Computed values

## β-Si3N4 (0001) facet functionalized with NH2 at 6.0/nm² and NH at 6.0/nm², surface N atom (bonded to 2 H and Si, and to Hf of the adsorbate; donating an H bond to Cl, donating an H bond to N; level with the adsorbate-free surface's top heavy atom; one of 3 alike) beside the adsorbed product of the step N-HfCl3* + NH3 → N-HfCl2(NH2)* + HCl (earlier: HfCl4 binds at N-H and loses Cl as HCl), coverage = 0.67/nm2
r2SCAN ΔSCF on r2SCAN+rVV10 geometries results
remark: its lab check passed, but had no case like this; the product may have lower forms
core-level N 1s binding energy (from the vacuum level of the adsorbate-free surface, calibrated to one measured line): 402.13 eV
core-level N 1s binding-energy shift (relative to the substrate's own line): 1.71 eV
initial-state part of the N 1s shift (relative to the substrate's own line): 1.05 eV
final-state (screening) part of the N 1s shift (relative to the substrate's own line): 0.66 eV

## TiSi2 in #63, free-standing [100] nanowire (d = 0.55 nm), 6 atoms/cell, cell formula Ti2Si4
r2SCAN meta-GGA results
remark: magnetic here, unlike the bulk, perhaps spuriously
density of states at the Fermi level: 0.268 states/(eV atom)

## NaCl-type LaSb
DFT (PBEsol) results
remark: without dispersion, so weakly bound layers or chains may lie too far apart
lattice constant a: 6.453 Å
measured: a = 6.475 Å (diffraction)

## elementary step CH2CH* + O* → CH2C* + OH* on Mo(321)
r2SCAN+rVV10//rev-vdW-DF2 results
remark: the same calculation in rev-vdW-DF2 missed its lab check
activation barrier from the separately adsorbed reactants: 1.21 eV

## gaseous IrI3, name: iridium triiodide
ωB97M-V//ωB97X-D3(BJ) results
remark: not checked against measurements; includes a large, rough spin-orbit shift; a ground state's spin is unsure
vertical ionization energy: 8.40 eV

## amorphous In-Ga-Zn oxide (In:Ga:Zn = 10:1:1), O atom (neighbours Ga at 1.93 Å (which has 4 O), In at 2.02 Å (5 O), In at 2.09 Å (5 O); 2.4 Å from the defect) at an O vacancy holding two H (charge 0; as two H on metals; the missing O was bonded to 2 In, 1 Ga and 1 Zn; nearest metals Ga at 2.2 Å, Zn at 2.2 Å, In at 2.2 Å, In at 2.3 Å and In at 3.6 Å)
LAK ΔSCF on r2SCAN geometries results
remark: not checked against measurements; a learned potential made the glass
core-level O 1s binding-energy shift (relative to its element's mean in the defect-free film): -0.03 eV

## gaseous CoCl(CO), name: carbonylchlorocobalt
ωB97M-V//ωB97X-D3(BJ) results
remark: spin-contaminated
Co 3d share of the extra electron's orbital in the relaxed anion: 63 %
Co 4s share of the extra electron's orbital in the relaxed anion: 34 %
root-mean-square radius of the extra electron's orbital in the relaxed anion: 1.4 Å

## silanol-terminated alpha-quartz SiO2 (0001) surface, 9.7 OH nm⁻², all geminal, etch step (*O)2Si(OH)2 + HF(g) + H2O(g) → (*O)SiF(OH)2 + *OH + H2O(g) (HF breaking the Si-O back bond, with H2O as the proton's relay), surface unit cell of 1.44 nm²
transition-state theory on RPBE//r2SCAN+rVV10 results
remark: r2SCAN+rVV10 missed its lab check on barriers; the products lie above the transition state
log10 of the rate constant of crossing the barrier in s⁻¹ (from the adsorbed state, 25 °C): -22.1
log10 of the rate constant of crossing the barrier in s⁻¹ (from the adsorbed state, 250 °C): -7.9
log10 of the rate constant of crossing the barrier in s⁻¹ (from the adsorbed state, 600 °C): -0.3

## polar Pca2₁ ZrO2 containing Sr on 3.12% of cation sites together with compensating O-site vacancies on 1.56% of O sites, single-domain (111) epitaxial film at -1% in-plane biaxial strain, single Zr31SrO63 SQS, 1 ∥ long axis, 3 ∥ polarization defined relative to the fluorite phase
r2SCAN meta-GGA results
remark: not checked against measurements
elastic constant C44: 84 GPa
elastic constant C55: 81 GPa
elastic constant C66: 114 GPa

## amorphous Al2O3 with 7.2 OH per 100 Å² of surface, reaction [C2H5O]* + Ru(tmm)(CO)3 → [C2H5O]Ru(tmm)(CO)2* + CO (Ru(tmm)(CO)3 = tricarbonyl(trimethylenemethane)ruthenium) at a full inhibitor layer of ethanol (bound by EtOH + OH* → C2H5O* + H2O; 5.4 per nm²), less one molecule per cell,, cell footprint 1.11 nm², gas pressure set to 10 Pa
transition-state theory on HSE06-D3(BJ)//r2SCAN+rVV10 results
remark: not checked against measurements; a spectator ligand has slipped on or left its metal; from a constrained structure, not a true saddle; one patch of a glass that a learned potential made; the slab has a lower form; the true top may be higher; with estimated vibrations
Arrhenius activation energy of the reaction from the adsorbed state (250 °C): 2.49 eV
log10 of the rate constant of the reaction from the adsorbed state in s⁻¹ (250 °C): -10.9
log10 of the reaction probability per collision (250 °C): -22.2

## non-crystalline In–Ga–Zn oxide with [In]:[Ga]:[Zn] = 1:4:1, O atom (bonded to 1 In, 1 Ga and 1 Zn; 3.36 Å from the defect) at an O vacancy (charge 0; the missing O was bonded to 1 In and 2 Ga; nearest metals In at 1.1 Å, Ga at 1.5 Å, Ga at 3.2 Å, Ga at 3.3 Å and Ga at 3.4 Å)
LAK on r2SCAN geometries results
remark: such values missed their lab check; a learned potential made the glass; includes a lasting rearrangement of the glass
quadrupole coupling C_Q of ¹⁷O: 3.63 MHz

## aqueous oxidation of the Si-Si bond of Si(OH)-Si across the dimer of a nine-atom cage cut from Si(100) and capped with H (a cluster model of silicon) by peracetic acid, with 3 extra water molecules treated explicitly, 1 mol L⁻¹ etchant, oxidation via a multistep mechanism
ωB97M-V/SMD//B3LYP-D4 results
remark: this method missed its lab check; in ωB97M-V/SMD it lies below a neighboring minimum, so is no barrier from that side
Gibbs energy of the first transition state relative to the separated reactants (Si-O forms and H transfer, 25 °C): 71.6 kJ/mol

## non-crystalline Nb2O5, reaction Nb-O + H2O → Nb-OH + H-O of one molecule with one Nb-O bond, one site chosen for a low-lying TS, d(Nb–O) = 1.88 Å, ∠Nb–O–Nb = 99°, 5 O on the attacked Nb, 2 Nb on the leaving O
r2SCAN+rVV10 results
remark: this method missed its lab check on reaction energies; a learned potential made the glass; other bonds change too; the search is unsure in glasses with a metal; the molecule splits at another bond first; the attacked bond doesn't fully break
free energy of reaction (each gas at 1 bar, 25 °C): -0.80 eV
free energy of reaction (each gas at 1 bar, 400 °C): -0.14 eV
free energy of reaction (each gas at 1 bar, 900 °C): 0.70 eV

## MgO, Ce_Mg defect, q = +2, without phonon-carrier scattering
r2SCAN + T-matrix and Boltzmann transport results
remark: this method missed its lab check on dopants that give free carriers; the defect's scattering is probably a little low
threshold defect concentration (lowering the lattice thermal conductivity at 300 K by 10%): 1.4e+19 cm⁻³
threshold defect concentration (lowering the lattice thermal conductivity at 300 K by 50%): 2.1e+20 cm⁻³

## ZnO (bulk) in P63mc, etch reaction ZnO(s) + 2 Htfac(g) → Zn(tfac)2(g) + H2O(g) (tfac = trifluoroacetylacetonate)
rev-vdW-DF2//r2SCAN+rVV10 results
remark: only r2SCAN+rVV10 has a lab check's verdict
overall reaction energy per atom removed: 0.24 eV

## N2_i molecule in a-In-Ga-Zn-O at an In:Ga:Zn atomic ratio of 5:1:6, at a site beside a void where it rests at charge 0 as an N2 molecule, with N bonded to Zn at 2.42 Å, and N bonded to Zn at 2.31 Å, Fermi level at the conduction band minimum, against N2 gas
HISS results
remark: a learned potential made the glass; not checked against measurements; without dispersion; one site in one model
formation energy (charge 0): 1.42 eV

## bare Ru(0001) slab, Co atom (in C6H5CoO; bonded to 6 C, and to 3 Ru of the surface) of reacted CoCp(CO)2 (split into C6H5CoO (on Ru) and CO (on Ru)), coverage = 0.99/nm2
PBEsol ΔSCF on r2SCAN+rVV10 geometries results
remark: its lab check passed, but had no case like this; its calibration, in a metal, may not carry over; other products may be lower; less sure for a transition metal in a compound
core-level Co 2p3/2 binding energy (from the Fermi level, calibrated to one measured line): 778.80 eV

## amorphous InGaZnO4 (a-InGaZnO4), O atom (bonded to 1 In, 1 Ga and 2 Zn at 1.82 to 2.20 Å), undefected host, quenched structure no. 7
r2SCAN meta-GGA results
remark: such values missed their lab check; a learned potential made the glass
quadrupole coupling C_Q of ¹⁷O: 3.22 MHz
field-gradient asymmetry η: 0.88

## hydrogen interstitial defect in a-Ga-Zn-O, Ga/Zn = 1/2, OH species in charge state -1, O–Ga bond length 1.87 Å, O–Zn bond length 2.03 Å, nonbonded H···O 1.87 Å to the next O
r2SCAN meta-GGA results
remark: a learned potential made the glass; this method's wavenumbers just missed their lab check
harmonic O-H stretch wavenumber: 3520 cm-1
O-H bond length: 0.976 Å
Bader charge of H: 0.60 e

## gas-phase electron-impact dissociative ionization e + CF3CH2 → CF3⁺ + CH2 + 2e, parent molecule: 2,2,2-trifluoroethyl radical
PBE0-D3(BJ)//ωB97X-D3(BJ) results
remark: not checked against measurements
thermochemical threshold energy at 0 K: 13.58 eV

## pristine hexagonal La2O3(0001), C atom (in C2H6N; bonded to 3 H and N, and to La of the surface; C-N 1.45 Å, C-surface La 3.11 Å) of the adsorbed product of the step Hf(NMe2)4 → Hf(NMe2)3* + NMe2*, coverage = 0.83/nm2
r2SCAN on r2SCAN+rVV10 geometries results
remark: the product may have lower forms; a little less sure, as it converged slowly
Bader charge of C (with the core hole, counting its charge): -0.77 e
adsorbate's gain of Bader electrons with the core hole (which overstates the charge transfer): 0.16

## the bcc Mo(110) / Pmmn Cu3Al(100) junction, listed from the bottom up, matched at 10:3 surface cells, strained by up to 1.1%, each crystal's close-packed rows turned from the last one's by 5°
r2SCAN meta-GGA results
remark: an idealized interface
net Bader charge per area of the lower Mo: 0.6 e/nm²
net Bader charge per area of the upper Cu3Al: -0.6 e/nm²

## formation of 2 OH* from H2O* and O* on the Si-terminated (10-12) facet of NbSi2
harmonic transition-state theory on RPBE//rev-vdW-DF2 results
remark: the surface itself rearranges
log10 of the forward rate constant in s⁻¹ (200 °C, per site at unit coverages): 10.0
log10 of the forward rate constant in s⁻¹ (300 °C, per site at unit coverages): 10.1
log10 of the forward rate constant in s⁻¹ (400 °C, per site at unit coverages): 10.3

## freestanding monolayer h-BN with O substituted at the B site
r2SCAN+rVV10 results
remark: the same atoms are lower as another defect; depends on the cell's size; not checked against measurements
formation energy when neutral (from O2 gas and α-B): 7.75 eV